According to HSE06, distrontium copper trioxide (Sr2CuO3) [Immm, orthorhombic] ((001) in-plane biaxial strain of +2.4%) has a calculated bandgap energy of 0.00 eV. When unstrained Sr2CuO3 (single-chain cuprate, Immm) is measured, the band gap is 1.5 eV.

At the HSE03 level, AsBa4BiHg2Sb2 [Pm, monoclinic] shows a calculated bandgap energy of 0.30 eV.

At the PBEsol+DMFT level, BiSbTi2Zr2 [Cmcm, orthorhombic] shows a calculated bandgap energy of 0.00 eV.

According to rVV10, Cu3GaMg4 [P4/mmm, tetragonal] has a calculated bandgap energy of 0.00 eV.

According to HSE06, antiperovskite CEr3In [Pm-3m, cubic] (remark: not the ground state) has a calculated bandgap energy of 0.00 eV.

At the HLE16 level, GeO7Sc2Sn [Cm, monoclinic] shows a calculated bandgap energy of 4.24 eV.

According to DD-r2SCANH, ordered Ga0.75Al0.25P [P-4m2, tetragonal] ((001) in-plane biaxial strain of +0.75%) has a calculated bandgap energy of 2.20 eV.

According to HSE06, F6PbW [P312, trigonal] has a calculated bandgap energy of 0.00 eV.

At the HSE06 level, InGa3BP5 [R3m] shows a calculated bandgap energy of 0.89 eV.

At the PBEsol level, Sr3CaSe4 [Pm-3m] shows a calculated bandgap energy of 2.00 eV.

At the PBEsol level, vacancy-ordered double perovskite rubidium hexachlorostannate(IV) (uniaxial [001] strain of +2%, laterally clamped) shows a calculated bandgap energy of 2.43 eV. As measured, unstrained Rb2SnCl6 (Fm-3m) has an optical gap of 4.42 eV (powder, diffuse reflectance).

According to WC, MoNiRu2 [P-6m2, hexagonal] (external pressure of 3 GPa) has a calculated bandgap energy of 0.00 eV.

At the PBEsol level, MgO2 [Pa-3] (-2% biaxial strain in the (001) plane) shows a calculated bandgap energy of 3.89 eV. Measurements on MgO2 (Pa-3) find an optical gap of 4.41 eV (nanostructure, UV-Vis absorption).

At the HSE06 level, RuRhAl2 [Fm-3m] (on the lattice of RuNiAl2) shows a calculated bandgap energy of 0.00 eV.

At the HSE06 level, AuSc2Zn [Fm-3m, cubic] shows a calculated bandgap energy of 0.00 eV.

At the LDA level, AlAuSe2 [P-4m2, tetragonal] shows a calculated bandgap energy of 0.00 eV.